Computed values

1. Ni3Au3Sn2 (No. 6): GGA-PBE average volume per atom 16.2 Å^3/atom
2. zinc-blende gallium antimonide (No. 216), +0.8% uniaxial deformation along [001]: GGA-PBE average volume per atom 30.4 Å^3/atom
3. K3GaSe3 (No. 14): MACE-MPA-0+D3(BJ) (machine-learned potential) average volume per atom 30.1 Å^3/atom
4. MgPbCSe (No. 160): GGA-PBEsol average volume per atom 22.7 Å^3/atom
5. SrPbTi2O6 (No. 99), under 2.5 GPa pressure: SevenNet-l3i5 (machine-learned potential) average volume per atom 12.4 Å^3/atom
6. LiAg2CrF6 (No. 14): PBE+U average volume per atom 12.6 Å^3/atom
7. cobalt disilicide (No. 139): GGA-PBE average volume per atom 12.0 Å^3/atom; vs expt.: CoSi2 (Fm-3m): volume 12.87 Å³/atom (diffraction)
8. Pt2PdNiSi4 (No. 6): GGA-PBE average volume per atom 14.5 Å^3/atom
9. NbW2MoSe8 (Pmm2), -0.75% biaxial strain in the (010) plane: GFN1-xTB (tight binding) average volume per atom 18.4 Å^3/atom
10. InSbO2S2 (No. 65): MACE-MPA-0 (machine-learned potential) average volume per atom 18.5 Å^3/atom
11. Ga2B3N3As2 (Cm): GGA-PBE average volume per atom 11.3 Å^3/atom
12. cuprous oxide (No. 224), (111) biaxial strain, ε = +1%: rigid-ion Morse (force field) average volume per atom 13.1 Å^3/atom; vs expt.: unstrained Cu2O (Pn-3m): volume 12.97 Å³/atom (diffraction)
13. GeSi2N4 (No. 122): GFN1-xTB (tight binding) average volume per atom 10.9 Å^3/atom
14. yttrium scandate (No. 10): GGA-PBEsol average volume per atom 12.2 Å^3/atom
15. PdNiSi (No. 216): r²SCAN average volume per atom 14.3 Å^3/atom
16. MgPbO2 (No. 99): LDA average volume per atom 16.8 Å^3/atom